Crystal  Symmetry  System  measured  Theory  Remark  Result
AuGeSb  P2₁3, No. 198  with the lattice vectors of AuSnSb  -  GGA-PBEsol  -  lowest zone-center optical phonon frequency (negative if imaginary) 45.86 cm^-1
Sr3S2Se  P-3m1  -  -  GGA-PBEsol  -  crystal density 4.069 g/cm³; average nearest-neighbour interatomic distance 3.011 Å; a-axis lattice constant 4.273 Å; unit-cell parameter c 10.48 Å; Sr-site bond length averaged over the 6 nearest neighbours 3.023 Å
Ba₄Zn₃AgGe₄  I-42m, No. 121  -  -  PET-OMat-S (machine-learned potential)  -  cell volume per atom 27.6 Å³ per atom
In₂GaAlSb₃As  P1, No. 1  -  -  AM05  doubtful: it includes the strain energy of another functional's geometry  energy of mixing ΔE_mix (reference states: In₃AlSb₃As and Ga₃AlSb₃As, both in space group Cm) 2.073 meV/atom
HfV₂C₃  P-3m1, No. 164  -  -  LAK  -  cell volume per atom 10.3 Å³ per atom
NaCaLuH₆  P-6, No. 174  at 5 GPa  -  PET-OMat-S (machine-learned potential)  without LO-TO splitting  highest-frequency Γ mode without LO–TO splitting 1302 cm^-1
LiSbS2  Pnma  -  -  rVV10  -  lowest zone-center optical phonon frequency (negative if imaginary) 18.46 cm^-1
TiNb₂Mn₃  P4/mmm, No. 123  -  -  GGA-PBEsol  without LO-TO splitting  highest-frequency Γ mode without LO–TO splitting 329 cm^-1
YScSb  P4/nmm, No. 129  -  -  HSEsol  -  C33 173.8 GPa; C44 45.61 GPa; Poisson's ratio (Hill) 0.238; longitudinal sound speed in the polycrystalline material 5.082 km/s; shear sound speed (polycrystalline) 2.982 km/s; Debye temperature from elastic constants 337.6 K
CsAgHfF₆  P312, No. 149  -  -  GGA-PBEsol  -  enthalpy of formation -2.95 eV atom⁻¹
RuZr  R-3m  -  RuZr (Pm-3m): volume 17.21 Å³/atom (diffraction)  r²SCAN  -  cell volume per atom 17.3 Å³ per atom
Si₃P₄  P6₃/m, No. 176  -  -  BEEF-vdW  doubtful: the gap is so narrow that the bands may be crossed or inverted  computed E_g (direct) 0.147 eV
L12 PtCu₃  -  +1.2% (001) biaxial strain  -  r²SCAN  -  cell volume per atom 12.6 Å³ per atom
IrPS  P2₁3, No. 198  -  -  r²SCAN  -  cell volume per atom 15.2 Å³ per atom
Ta₂Cu  P2₁/m, No. 11  -  -  rev-vdW-DF2  -  DOS near E_F (about ±0.2 eV) 0.946 states/eV per atom
MgAu₂SnSe₃Te  Cm, No. 8  -  -  mTASK  -  computed E_g (direct) 0.498 eV
V₂CuC  R-3m, No. 166  -  -  GGA-PBEsol  -  Debye temperature from elastic constants 568.7 K
La2RhSe  R-3m  -  -  MACE-MPA-0 (machine-learned potential)  -  C44 20.83 GPa; Poisson's ratio (Hill) 0.344; longitudinal sound speed in the polycrystalline material 3.563 km/s; shear sound speed (polycrystalline) 1.739 km/s; Debye temperature from elastic constants 190.8 K
BaAgGa  P4/nmm, No. 129  -  -  PET-OMat-S (machine-learned potential)  -  C44 9.77 GPa; Poisson's ratio (Hill) 0.341; longitudinal sound speed in the polycrystalline material 2.385 km/s; shear sound speed (polycrystalline) 1.172 km/s; Debye temperature from elastic constants 126.5 K
Cs₃CuF₆  P-1, No. 2  at 2 GPa  -  r2SCAN+D3(BJ)-ATM  -  highest spin magnetic moment among all atomic sites 1.226 μB
Re₃SnGe₂  P6/mmm, No. 191  -  -  rSCAN  doubtful  DOS near E_F (about ±0.2 eV) 0.774 states/eV per atom
Mg₈Ni₃Rh  C2/m, No. 12  -  -  SevenNet-l3i5 (machine-learned potential)  -  arithmetic mean of the Voigt and Reuss shear moduli 22.53 GPa; VRH Young's modulus 59.29 GPa; frequency of the highest optical mode at Γ in the computed cell 275.9 cm^-1; energy of mixing ΔE_mix (reference states: Mg₂Rh and Mg₂Ni, both in space group I4/mmm) 4.446 meV/atom; Poisson's ratio (Hill) 0.316; longitudinal sound speed in the polycrystalline material 4.657 km/s
TiZnIn2  P4/mmm  -  -  rMS-RPBEl  -  enthalpy of formation -0.16 eV atom⁻¹
Sr₄MgS₅  I4/mmm, No. 139  -  -  r²SCAN  -  reciprocal of the direction-averaged inverse hole effective mass 0.694 mₑ
LiIn₂SbTe₂  I-4m2, No. 119  +0.75% (110) biaxial strain  -  r²SCAN  -  computed E_g (direct) 0.741 eV
CdZn4S2Se3  R3m  -  -  HSE  -  computed electronic band gap 2.38 eV
TiVS₄  P2/m, No. 10  -  -  rVV10  -  magnetic moment 0.16 μ_B/atom
HfFe₅  F-43m, No. 216  +2.4% strain applied along the [110] axis  -  HSE  -  magnetic moment 2.05 μ_B/atom
GaAlB₂P₄  Amm2, No. 38  -  -  TASK  -  computed electronic band gap 1.28 eV
SiGe₃N₄O₂  P1, No. 1  -  -  MS1  doubtful  reciprocal of the direction-averaged inverse hole effective mass 2.091 mₑ
Mo₂SSeTe₂  P3m1, No. 156  -  -  DFT-LDA  -  enthalpy of formation -0.55 eV atom⁻¹
Ca₂Cu₂Ge₂C  C2/m, No. 12  -  -  GGA-PBEsol  -  enthalpy of formation -0.14 eV atom⁻¹